Simulation summary

According to HSE, the v_Ga⁰ defect (site 1 of 6) in ordered In0.25Ga0.75N [P3m1, #156] (48-atom cell) has a calculated largest eigenvalue gap in the neighborhood of the Fermi level of 0.375 eV, a calculated gap between the highest occupied and lowest unoccupied levels of 0.368 eV, a total spin moment per cell of 3 Bohr magnetons and a largest local magnetic moment (spin contribution) of 0.532 Bohr magnetons. When In0.25Ga0.75N (alloy, P63mc) is measured, the band gap is 2.55 eV (film, 105 nm, 295 K, optical transmission).
At the HSE level, a neutral S vacancy (site 1 of 6) in Zn7S6Te [Cm] (42-atom cell) shows a calculated largest eigenvalue gap in the neighborhood of the Fermi level of 2.063 eV and a calculated gap between the highest occupied and lowest unoccupied levels of 2.063 eV.
At the GW (G₀W₀@r²SCAN) level, the Fe_Mo defect (site 1 of 3) in ordered W0.25Mo0.75S0.25Se1.75 [Pm, #6] (1 in 12) (remark: doubtful) shows a calculated largest eigenvalue gap in the neighborhood of the Fermi level of 0.666 eV and a calculated gap between the highest occupied and lowest unoccupied levels of 0.666 eV.
According to r²SCANh, the Te_Ta defect in orthorhombic lanthanum orthotantalate (12.5% Te) has a calculated largest eigenvalue gap in the neighborhood of the Fermi level of 2.112 eV, a calculated gap between the highest occupied and lowest unoccupied levels of 1.355 eV, a total spin moment per cell of 1 Bohr magnetons and a largest local magnetic moment (spin contribution) of 0.153 Bohr magnetons.
At the HSE level, the S_Se defect in kesterite copper zinc tin selenide [I-4, #82] (1 in 20) shows a calculated largest eigenvalue gap in the neighborhood of the Fermi level of 0.897 eV and a calculated gap between the highest occupied and lowest unoccupied levels of 0.897 eV. Experiment gives undoped Cu2ZnSnSe4 (I-4) a band gap of 1.0 eV.
According to HSE, the O_i⁰ defect in InSc6N7 [R-3, #148] (28-atom cell) has a calculated largest eigenvalue gap in the neighborhood of the Fermi level of 2.192 eV and a calculated gap between the highest occupied and lowest unoccupied levels of 2.192 eV.
At the DFT-LDA level, S substituting for Te (3-fold site) in GeBi2Te4 [R-3m] (1 in 16) shows a calculated largest eigenvalue gap in the neighborhood of the Fermi level of 0.651 eV and a calculated gap between the highest occupied and lowest unoccupied levels of 0.651 eV. When undoped GeBi2Te4 (trigonal, R-3m) is measured, the band gap is 0.19 eV.
At the r²SCAN level, the Cr_B defect in cubic boron monoarsenide [F-43m, #216] (1 in 27) shows a calculated largest eigenvalue gap in the neighborhood of the Fermi level of 0.327 eV and a calculated gap between the highest occupied and lowest unoccupied levels of 0.000 eV. Experimentally, undoped BAs (F-43m) has a band gap of 1.8 eV (approximate value).
According to DD-r²SCANH, the Br_Cl defect in cesium sodium iron chloride [I4/mmm, #139] (1 in 18) has a calculated largest eigenvalue gap in the neighborhood of the Fermi level of 4.212 eV, a calculated gap between the highest occupied and lowest unoccupied levels of 4.212 eV, a total spin moment per cell of 15 Bohr magnetons and a largest local magnetic moment (spin contribution) of 4.288 Bohr magnetons. As measured, Cs2NaFeCl6 (Fm-3m) has an optical gap of 2.48 eV (at 90 K, by optical absorption, on a single crystal).
According to r²SCANh, ordered Cd0.125Zn0.875Se0.125Te0.875 [Pm, #6] has a calculated largest eigenvalue gap in the neighborhood of the Fermi level of 1.792 eV and a calculated gap between the highest occupied and lowest unoccupied levels of 1.792 eV.
According to vdW-DF2, the Bi_Zn defect (site 3 of 4) in Zn4BeTe5 [R3m, #160] (1 in 16) (remark: doubtful: the moment doesn't fit the electron count, so bands are partly filled on this k-mesh) has a calculated largest eigenvalue gap in the neighborhood of the Fermi level of 0.479 eV and a calculated gap between the highest occupied and lowest unoccupied levels of 0.000 eV.
According to HSE, the Al_Y⁰ defect in yttrium monoaluminate [R-3c, #167] (40-atom cell) has a calculated largest eigenvalue gap in the neighborhood of the Fermi level of 6.606 eV and a calculated gap between the highest occupied and lowest unoccupied levels of 6.606 eV.